First-principles data

## CoNi2Zn in I4/mmm, tetragonal
r2SCAN results
magnetization M: 0.70 μ_B/atom

## Hf7ZrV6Fe6W4 in R3m, rhombohedral
r2SCAN results
magnetization M: 0.35 μ_B/atom

## (100) Fe5Pt5Pd2 surface in C2/m, monoclinic, 18.1 Å film
r2SCAN results
magnetization M: 1.52 μ_B/atom

## VCrRuGa in F-43m
SCAN+rVV10 results
remark: doubtful
magnetization M: 0.49 μ_B/atom

## Nb3W4Mo4, (100) film, about 14 Å thick (on the ordered crystal's own axes), with Co for the outermost W
r2SCAN results
remark: doubtful
magnetization M: 0.34 μ_B/atom

## Mn2Fe4CoNi2Pd3 in Pmm2, orthorhombic
r2SCAN results
remark: doubtful: it relaxed to a cell whose proportions differ from the given one's by over 8%
magnetization M: 2.06 μ_B/atom

## Cu8Al, slab model of the (100) surface, about 8 Å thick ({110} on the underlying cubic axes), with Co for the outermost Cu
HSEsol results
magnetization M: 0.66 μ_B/atom

## CsReCl6, slab model of the (11-20) surface, about 14 Å thick (on the ordered crystal's own axes), with I for the outermost Cl
HSE06 results
magnetization M: 0.25 μ_B/atom

## orthorhombic gadolinium trifluoride
HSE06 results
magnetization M: 1.75 μ_B/atom
measured: saturation moment per atom = 1.75 μB (powder, 2 K, VSM magnetometry)

## (100) CoPd3Ni4 surface in I4/mmm, tetragonal, 3.7 Å film
HISS results
remark: doubtful: the cells may be in different spin or electronic states, so their differences needn't come from the stated change
magnetization M: 0.77 μ_B/atom

## (110) NaCoF3 surface in Cmcm, orthorhombic, 8.5 Å film
r²SCAN+rVV10 results
magnetization M: 0.60 μ_B/atom

## (010) SrNiF4 surface in Cmc21, orthorhombic, 7.2 Å film
r2SCAN results
remark: not the ground state
magnetization M: 0.33 μ_B/atom

## (110) CrTi2Te4 surface in C2/m, monoclinic, 3.6 Å film
r2SCAN results
magnetization M: 0.86 μ_B/atom

## BaSr2Cu, (11-20) film, about 9 Å thick (on the ordered crystal's own axes), with Eu for the outermost Ba
HSE06 results
magnetization M: 1.13 μ_B/atom

## PuGe3 in Pm-3m, (111) surface, 4.8 Å film
r2SCAN results
remark: not the ground state
magnetization M: 1.39 μ_B/atom

## MgCo5Ga4 in P4/mmm, (110) surface, 6.1 Å film
r2SCAN results
magnetization M: 0.48 μ_B/atom